Simulation summary

With rVV10, we obtain for 1T-TiSe2 a mean atomic volume of 22.4 Å3/atom. As measured, it has a volume of 21.80 Å³/atom (diffraction).
With PBEsol, we obtain for PdSnF6 (R-3) (remark: doubtful: two programs disagree under PBEsol) a mean atomic volume of 15.9 Å3/atom.
Calculations on Ir2In2B (Immm) (at 3 GPa) with r2SCAN+SOC yield a mean atomic volume of 15.7 Å3/atom.
Calculations on V2MoAl (Ama2) with r2SCAN yield a mean atomic volume of 14.2 Å3/atom.
With r2SCAN, we obtain for Ta5W3N8 (C2/m) a mean atomic volume of 10.5 Å3/atom.
With vdW-DF3-opt1, we obtain for TaIr (P4/mmm) a mean atomic volume of 15.7 Å3/atom. Experimentally, TaIr (Pmma) has a volume of 15.47 Å³/atom (diffraction).
Calculations on Y2OSeF2 (R-3m) with PBEsol yield a mean atomic volume of 15.2 Å3/atom.
With LDA, we obtain for Ba3As2 (P-3m1) a mean atomic volume of 35.2 Å3/atom.
Calculations on PdGe (P213) with r2SCAN yield a mean atomic volume of 15.7 Å3/atom. Experimentally, PdGe (Pnma) has a volume of 15.75 Å³/atom (diffraction).
With MACE-MPA-0 (machine-learned potential), we obtain for Au3Ag4 (Immm) (+3.6% uniaxial strain along [010]) a mean atomic volume of 18.1 Å3/atom.
Calculations on Cd3ZnSe3Te (Cm) (-1.5% uniaxial strain parallel to [100]) with MACE-MPA-0 (machine-learned potential) yield a mean atomic volume of 29.9 Å3/atom.
Calculations on Na4Au2PSb (Amm2) with optB88-vdW yield a mean atomic volume of 23.7 Å3/atom.
Calculations on In7PAs6 (R3m) (-1% uniaxial strain along [11-20]) with r2SCAN yield a mean atomic volume of 28.0 Å3/atom.
With r2SCAN, we obtain for YTi2Ge2 (I4/mmm) a mean atomic volume of 19.2 Å3/atom.
Calculations on Zn2ScPd2 (C2/m) with PET-MAD-S 1.6 (machine-learned potential) yield a mean atomic volume of 15.8 Å3/atom.
With TM, we obtain for NbCo2Zn (Fm-3m) a mean atomic volume of 12.6 Å3/atom.